DFT results

crystal	space group	case	method	remark	result	measured
PrPdSi3	I4mm	-	r²SCAN	-	volume 18 Å³ per atom	-
YIrP	I4₁md	wavelength: 1240, thickness: 10	r2SCAN, for the best-conducting or the mean polarisation	-	energy of the lowest plasmon for the best-conducting or the mean polarisation 18.46 eV	-
Cr₂SeCl₂	P6₃/mmc	-	r2SCAN+rVV10	-	formation energy -1.1 eV per atom	-
KSeCN	R3m	-	r2SCAN+rVV10	without LO-TO splitting	highest zone-center phonon frequency 2103 cm⁻¹	KSeCN (P21/c): highest zone-centre phonon 2074 cm⁻¹ (powder, Raman)
LiSrH₂F	P-3m1	-	r²SCAN	-	formation energy -1.6 eV per atom	-
BaNiSn₄	Cmcm	-	r²SCAN	-	net magnetic moment 0.0 μB per atom	-
RaBa₂O₂Te	Immm	-	r²SCAN	-	density 6.14 g/cm³; energy above competing phases 23 meV/atom; cohesive energy 4.73 eV/atom	-
Rb₂PtF₆	P-3m1	-	r²SCAN	-	density 5.45 g/cm³; energy above competing phases -73 meV/atom; cohesive energy 3.77 eV/atom	-